First-principles data

Q: What does DFT (r2SCAN) give for Ir₂SrSi₂ (space group #139)?
A: The phonon-limited resistivity at 300 K is 15 μΩ cm.

Task: estimate the DFT (r2SCAN) result for AuNb₂C (space group #166).
Answer: phonon-limited resistivity at 300 K 29 μΩ cm

Q: What does DFT (r2SCAN) give for Y2TiRh3 (space group P4/mmm)?
A: The phonon-limited resistivity at 300 K is 28 μΩ cm.

Task: estimate the DFT (PBEsol) result for Co₂LaB₂ (space group #70) (cell parameters taken from YCo₂B₂).
Answer: phonon-limited resistivity at 300 K 27 μΩ cm
Experimentally, unstrained Co2LaB2 (I4/mmm) has a resistivity of 70 μΩ cm (polycrystal, 300 K, DC four-probe).

Task: estimate the DFT (PBEsol) result for HfNiSi2 (space group Pmn21).
Answer: phonon-limited resistivity at 300 K 40 μΩ cm

Task: estimate the DFT (r2SCAN) result for GaSc₂ (space group #139).
Answer: phonon-limited resistivity at 300 K 47 μΩ cm

Task: estimate the DFT (r2SCAN) result for Au₂RhSc (space group #123).
Answer: phonon-limited resistivity at 300 K 16 μΩ cm

Q: What does DFT (r2SCAN) give for Al₂La₂Te (space group #166)?
A: The phonon-limited resistivity at 300 K is 63 μΩ cm.

Q: What does DFT (r2SCAN) give for Ga₂Au₂HfBa (space group #187)?
A: The phonon-limited resistivity at 300 K is 57 μΩ cm.

Task: estimate the DFT (r2SCAN) result for ZnCu₂Au (space group #139).
Answer: phonon-limited resistivity at 300 K 4 μΩ cm

Task: estimate the DFT (PBEsol) result for Rh₃Ca₂Sb (space group #166) (cell parameters taken from Ca₂Rh₃As).
Answer: phonon-limited resistivity at 300 K 31 μΩ cm

Q: What does DFT (r2SCAN) give for GaRu₂Sc (space group #225)?
A: The phonon-limited resistivity at 300 K is 33 μΩ cm.